1. RhAs3 (rhodium triarsenide) (Im-3, #204): r2SCAN+rVV10 compression modulus 133 GPa [measured: bulk modulus 130 GPa (skutterudite)]
2. half-Heusler BiPdEr: DFT (r2SCAN) stiffness matrix element C33 142 GPa, stiffness matrix element C44 45.6 GPa, stiffness matrix element C66 45.6 GPa
3. CuSe3Br (Pmna, #53): HSE06+D3 calculated bandgap energy 1.88 eV [measured: CuSe3Br (phase not stated): optical gap 2.0 eV (single crystal, 298 K, approximate value, spectral reflectance)]
4. Magnéli phase tetratitanium heptoxide: vdW-DF-cx E_form -3.13 eV atom⁻¹ [measured: formation enthalpy -3404.5 kJ/mol (single crystal, 298.15 K, 3rd law equilibria)]
5. rutile iron(II) fluoride: r2SCAN-L calculated Eg^dir 1.07 eV
6. Aurivillius-phase strontium bismuth niobate (Cmc2_1, #36), at the r2SCAN geometry: G₀W₀@r2SCAN calculated Eg^dir 3.98 eV [measured: band gap 3.43 eV (orthorhombic)]
7. PdMn (Pm-3m, #221): hybrid DFT (HSE06) μ_spin(Mn) 4.40 μB [measured: PdMn (P4/mmm): ordered moment 4.4 μB (for Mn, neutron diffraction)]
8. Sr2ZnSn2OS6 (P-421m): DFT (r2SCAN) a-axis length 9.703 Å, c 6.368 Å [measured: a = 9.664, c = 6.33 Å (tetragonal)]
9. 1T-vanadium diselenide (P-3m1, #164): DFT (r2SCAN) average volume per atom 21.6 Å^3/atom
10. D03-ordered triiron aluminide: optB88-vdW a-axis length 5.723 Å [measured: a = 5.812 Å (cubic)]
11. Ruddlesden-Popper strontium orthotitanate (I4/mmm, #139): r2SCANh calculated Eg^dir 3.46 eV
12. In3Gd (Pm-3m, #221): DFT (PBE) μ_spin(Gd) 7.01 μB
13. MoI2 (molybdenum diiodide) (Cmce, #64): r2SCAN, corrected for spin-orbit coupling E_form -0.46 eV atom⁻¹ [measured: formation enthalpy -105 kJ/mol]
14. ErSi (erbium monosilicide) (Cmcm, #63), at the r2SCAN geometry: RPA E_form -0.85 eV atom⁻¹
15. InBr (indium(I) bromide) (Cmcm, #63): revPBE (remark: it relaxed far from the starting structure) high-frequency relative permittivity 3.36 [measured: electronic permittivity 6.5]
16. Ca4Al6WO16 (I-43m): PBE+U compression modulus 82 GPa [measured: Ca4Al6WO16 (sodalite type): bulk modulus 59 GPa]
17. rock-salt ytterbium monosulfide: BEEF-vdW E_form -2.13 eV atom⁻¹ [measured: formation enthalpy -97.9 kcal/mol (298 K)]
18. calcite-type manganese carbonate: DFT (r2SCAN) shear modulus of a randomly oriented polycrystal 46.9 GPa, polycrystalline elastic modulus E 123 GPa, isotropic Poisson ratio ν 0.314, stiffness matrix element C11 215 GPa, stiffness matrix element C12 92.2 GPa, stiffness matrix element C13 73.8 GPa [measured: C11 224 GPa (Brillouin scattering), C12 93 GPa (Brillouin scattering), C13 76 GPa (Brillouin scattering)]
19. orthorhombic barium bromide (Pnma, #62): HSE06+D3 E_form -2.54 eV atom⁻¹ [measured: formation enthalpy -757.3 kJ/mol, or -2.616 eV/atom (298 K)]
20. alpha-gadolinium: revPBE μ_spin(Gd) 7.40 μB [measured: ordered moment 6.44 μB (single crystal, for Gd, local 4f moment by spin density integration, below saturation at unstated measurement temperature, excludes conduction electron polarization, polarized neutron diffraction)]
21. NbS2Cl2 (C2/m, #12): rVV10 a-axis length 6.304 Å, lattice constant b 11.257 Å, c 6.629 Å, β 110.91 degrees [measured: a = 6.278, b = 11.091, c = 6.693 Å (crystal structure determination, on the paper's own axes)]
22. TbB4 (P4/mbm): RPBE shear modulus of a randomly oriented polycrystal 138 GPa, polycrystalline elastic modulus E 327 GPa, isotropic Poisson ratio ν 0.183, stiffness matrix element C11 428 GPa, stiffness matrix element C12 74.4 GPa, stiffness matrix element C13 32.3 GPa
23. LiAl(PO4)(OH) (P-1): DFT (LDA) (remark: of the electrons alone, at long wavelengths) refractive index n 1.68, double refraction 0.0354 [measured: refractive index 1.648 (at 589 nm, greatest principal value)]
24. Ga3Rh (P4_2/mnm, #136): r2SCAN+D4 E_form -0.43 eV atom⁻¹ [measured: formation enthalpy -179.6 kJ/mol (powder, high-temperature direct synthesis calorimetry)]
25. K3B6O10Br (R3m, #160): r2SCANh calculated bandgap energy 6.67 eV
26. BaZnP2O7 (barium zinc pyrophosphate) (P-1, #2): B3LYP average volume per atom 14.0 Å^3/atom [measured: volume 13.01 Å³/atom (diffraction)]
27. perovskite samarium chromite: RPBE a-axis length 5.633 Å, lattice constant b 7.751 Å, c 5.411 Å [measured: a = 5.488, b = 7.626, c = 5.354 Å (powder, X-ray diffraction, on the paper's own axes)]
28. yttrium iron garnet (YIG): DFT (PBE) calculated bandgap energy 0.66 eV [measured: band gap 2.8 eV]
29. K2CuGa3Se6 (C2/c): revPBE+D3 a-axis length 10.935 Å, lattice constant b 10.954 Å, c 20.780 Å, β 97.63 degrees
30. HgF (I4/mmm): PET-OMat (a learned potential that was trained on PBE), at its own relaxed structure and not DFT's average volume per atom 20.3 Å^3/atom [measured: volume 18.25 Å³/atom (diffraction)]
31. fcc iridium (Fm-3m, #225): LAK stiffness matrix element C33 576 GPa, stiffness matrix element C44 255 GPa, stiffness matrix element C66 255 GPa [measured: C44 256 GPa (fcc, 298 K)]
32. spinel ZnCr2S4 (Fd-3m): RPBE a-axis length 10.130 Å [measured: a = 9.94 Å (H1_1 (spinel type), diffraction)]